{"formula": "orthorhombic osmium diantimonide", "sg": "No. 58", "xc": "LAK", "heat of formation [eV/atom]": -0.03, "expt.": "formation enthalpy = -22.2 kJ/mol (powder, high-temperature direct synthesis calorimetry)"}
{"formula": "rhombohedral Ge3Si4", "sg": "No. 166", "xc": "optPBE-vdW", "remark": "doubtful: it includes the strain energy of another functional's geometry", "heat of formation [eV/atom]": 0.03}
{"formula": "RuSi", "sg": "Immm", "xc": "DFT-HSE06", "heat of formation [eV/atom]": -0.74, "expt.": "RuSi (phase not stated): formation enthalpy = -67 kJ/mol (298 K)"}
{"formula": "tetragonal AgCuHfTi", "sg": "No. 99", "xc": "PET-OMat-S (machine-learned potential)", "heat of formation [eV/atom]": -0.12}
{"formula": "tetragonal As2Sn2TiZr", "sg": "No. 99", "xc": "PET-MAD-S 1.6 (machine-learned potential)", "heat of formation [eV/atom]": -0.49}
{"formula": "orthorhombic Al3MoTi2", "sg": "No. 65", "xc": "DFT-r2SCAN", "heat of formation [eV/atom]": -0.39}
{"formula": "orthorhombic AlTiZn", "sg": "No. 71", "xc": "SCAN", "remark": "doubtful: it includes the strain energy of another functional's geometry", "heat of formation [eV/atom]": -0.40}
{"formula": "V3Au5", "sg": "Amm2", "xc": "DFT-HSE06", "remark": "doubtful", "heat of formation [eV/atom]": -0.16}
{"formula": "ZrInAl2", "sg": "P4/mmm", "xc": "PET-OMAD-S (machine-learned potential)", "heat of formation [eV/atom]": -0.37}
{"formula": "Ca3PF3", "sg": "P21/m", "xc": "GAM", "remark": "doubtful: it includes the strain energy of another functional's geometry", "heat of formation [eV/atom]": -2.62}
{"formula": "tetragonal Ba2CdF2Te2", "sg": "No. 115", "xc": "DFT-PBEsol", "heat of formation [eV/atom]": -2.31}
{"formula": "tetragonal HfPdPtZn", "sg": "No. 119", "xc": "DFT-HSE06", "heat of formation [eV/atom]": -0.95}
{"formula": "cubic ordered Ba0.25Ca0.75Se", "sg": "No. 221", "xc": "DFT-r2SCAN", "heat of formation [eV/atom]": -2.24}
{"formula": "monoclinic BrCl3LiRbTl2", "sg": "No. 6", "xc": "DFT (LDA)", "remark": "doubtful: it includes the strain energy of another functional's geometry", "heat of formation [eV/atom]": -1.44}
{"formula": "hexagonal SbSr", "sg": "No. 194", "xc": "DFT-HSE06", "remark": "doubtful: it includes the strain energy of another functional's geometry", "heat of formation [eV/atom]": -1.05}
{"formula": "rhombohedral AsNaTe2Zr2", "sg": "No. 166", "xc": "TPSS", "remark": "doubtful: it includes the strain energy of another functional's geometry", "heat of formation [eV/atom]": -1.11}